## ordered Mg<sub>0.5</sub>Zn<sub>0.5</sub>O (space group #156)
PBEsol0 results
calculated minimum direct band gap: 3.989 eV
experiment: Mg0.5Zn0.5O (alloy, P63mc): band gap = 4.5 eV (film)

## polar orthorhombic zirconium oxide
LDA results
calculated energy band gap: 3.74 eV
experiment: ZrO2 (P21/c): band gap = 5.5 eV